Simulation summary

1. InGaAl2O6 (Cm): LDA volume 10.6 Å³/atom
2. TiSe (Pnma): PET-OMAD-S (machine-learned potential) volume 16.8 Å³/atom; vs observed: volume 17.56 Å³/atom (diffraction)
3. ferroelectric LiTaO3 (R3c): MACE-MPA-0 (machine-learned potential) volume 10.9 Å³/atom; vs observed: volume 10.56 Å³/atom (diffraction)
4. IrPd3 (Pm-3m): PET-OMat-S (machine-learned potential) volume 15.0 Å³/atom